DFT results

MgVF₆ in P1̄, #2 by r2SCAN+U and HSE06 -> static dielectric constant 6.2
perovskite KCoF₃ in Pm3̄m, #221 by r2SCAN+U and HSE06 -> static dielectric constant 7.1 [experiment: static permittivity 7.04 (capacitance at 100 kHz)]
FeCrO3 in R-3 by r2SCAN+U and HSE06 -> static dielectric constant 15.4
BaTmFe₄O₇ in P2₁, #4 by r2SCAN+U and HSE06 -> static dielectric constant 15.4